compound, symmetry, case, theory, remark, result, experimental value
Cd6SSe2Te3, Cm, -, DFT-HSE06, -, theoretical largest spacing between adjacent energy levels near the Fermi level 1.188 eV; theoretical highest occupied to lowest unoccupied eigenvalue gap 1.188 eV, -
CsGaSe2, C2/c, -, HISS, -, theoretical Eg^dir 3.903 eV, -
Y2Pt2In3, C2/m, "(110)-oriented surface, film 11.9 angstroms in thickness", MVS, -, E_vac − EF 3.42 eV, -
Ge3Te4, R-3m, -, rVV10, doubtful, mean density of states in a window of roughly ±0.2 eV centred on EF 0.662 states/eV per atom, -
CoAlO4, Cmmm, -, r2SCAN+rVV10, -, cell volume per atom 8.8 Å³/atom, -
Cd2HgSe2Te, Cm, "(010)-oriented surface, film 4.4 angstroms in thickness", DFT-HSE06, -, E_surf 0.17 J/m2, -
SrCa3Rh2Ag2N2, Fmmm, -, MACE-MPA-0 (machine-learned potential), -, K0 59 GPa, -
dicopper oxide, Pn-3m, "As-on-Cu substitution (As_{Cu}), 1 of 16 replaced", DFT-HSE06, -, theoretical largest spacing between adjacent energy levels near the Fermi level 0.433 eV; theoretical highest occupied to lowest unoccupied eigenvalue gap 0.433 eV; total magnetization of the cell 1.998 Bohr magnetons; largest on-site spin moment 0.494 Bohr magnetons, undoped Cu2O (Pn-3m): band gap = 2.0 eV (0 K)
CoPdSi, P4/nmm, "Ga substituting for Si, 1 in 8", DFT-PBEsol, -, mean density of states in a window of roughly ±0.4 eV centred on EF 0.905 states/eV per atom; largest on-site spin moment 0.453 Bohr magnetons, -
Mg2GeSiO6, P21/c, "(010)-oriented surface, film 5.0 angstroms in thickness", DFT-r2SCAN, -, E_vac − E_VBM 6.33 eV, -
Ca3Nb3Ir6AlZn2, F222, -, r2SCAN+SOC, -, theoretical energy band gap 0.00 eV, -
Pt3CuAl2, P4/mmm, "(110)-oriented surface, film 6.0 angstroms in thickness", TASK, -, E_vac − EF 4.64 eV, -
Rb2Cd2OSeS, P-1, -, DFT-r2SCAN, -, effective mass of electrons 0.25 m₀, -
W2Mo2Si6GeC9, Pm, dopants close together, DFT-HSE06, -, mean density of states in a window of roughly ±0.4 eV centred on EF 0.273 states/eV per atom, -
TaVW4Mo2, P-4m2, "neutral W antisite on the Mo site (W_{Mo}), 32-atom cell, μi = μi(pure element)", PET-MAD-S 1.6 (machine-learned potential), -, defect formation energy 0.03 eV, -
chalcopyrite copper aluminium diselenide, -, "Te-on-Al substitution (Te_{Al}), 1 of 8 replaced", DFT-HSE06, doubtful: it includes the strain energy of another functional's geometry, ΔE_sub 4.47 eV, -
NdPdGe2, Cmcm, -, DFT-PBEsol, -, largest on-site spin moment 3.076 Bohr magnetons, -
Hf3VS2Se6, Cm, -, HISS, -, theoretical energy band gap 0.00 eV, -
Al5Sb3Se3, Pmm2, -, DFT-PBEsol, -, theoretical largest spacing between adjacent energy levels near the Fermi level 0.653 eV; theoretical highest occupied to lowest unoccupied eigenvalue gap 0.653 eV, -
fergusonite yttrium orthoniobate, C2/c, "Rh-on-Nb substitution (Rh_{Nb}), 1 of 4 replaced", DFT-PBEsol, -, ΔE_sub 8.90 eV, -
scheelite-type UGeO4, -, "(001)-oriented surface, film 11.0 angstroms in thickness", DFT-PBEsol, -, E_surf 1.00 J/m2, -
EuZnSbF, P4/nmm, "(100)-oriented surface, film 8.5 angstroms in thickness", DFT-PBEsol, -, net magnetic moment μ 1.75 μB/atom, -
MnNi3, I4/mmm, "(100)-oriented surface, film 5.2 angstroms in thickness", DFT-r2SCAN, not the ground state, net magnetic moment μ 1.52 μB/atom, -
BaZrN2, P4/nmm, -, HSE12s, -, theoretical Eg^dir 2.192 eV, "smallest direct gap = 1.99 eV (298 K, diffuse reflectance)"
ScBiO4, Cmmm, "Cd substituting for Sc, 1 in 4", DFT-PBEsol, "doubtful: the moment doesn't fit the electron count, so bands are partly filled on this k-mesh", total magnetization of the cell 0.633 Bohr magnetons; largest on-site spin moment 0.076 Bohr magnetons, -
CrZn4, -, "(110) film, ~13 Å thick ({210} of the parent cubic lattice), outermost Zn replaced by Cd", DFT-r2SCAN, doubtful: the result may have an error that comes from the set-up or the analysis, largest on-site spin moment 3.705 Bohr magnetons, -
KO2Cl, Cmcm, "Te-on-Cl substitution (Te_{Cl}), 1 of 8 replaced", r2SCAN+D3(BJ)-ATM, doubtful: the result may have an error that comes from the set-up or the analysis, largest on-site spin moment 0.159 Bohr magnetons, -
Nb3Si2, P4/mbm, "(101)-oriented surface, film 9.3 angstroms in thickness", DFT-HSE06, -, mean density of states in a window of roughly ±0.2 eV centred on EF 0.432 states/eV per atom, -
MgTiIrRh, F-43m, "neutral Ir antisite on the Mg site (Ir_{Mg}), supercell size: 32 atoms", DFT-HSE06, -, mean density of states in a window of roughly ±0.4 eV centred on EF 0.311 states/eV per atom, -
GaAlAs2, Imm2, "(100)-oriented surface, film 7.4 angstroms in thickness", DFT-PBEsol, -, theoretical energy band gap 0.00 eV, -
Sc2CS, R-3m, "neutral missing S atom (V_{S}), supercell size: 28 atoms", DFT-r2SCAN, -, mean density of states in a window of roughly ±0.4 eV centred on EF 0.199 states/eV per atom, -
La2Ir4CuGa3, P-4m2, "neutral missing Ir atom (V_{Ir}) (site 1 of 3), 30-atom cell, μi = μi(pure element)", DFT-r2SCAN, -, defect formation energy 1.55 eV, -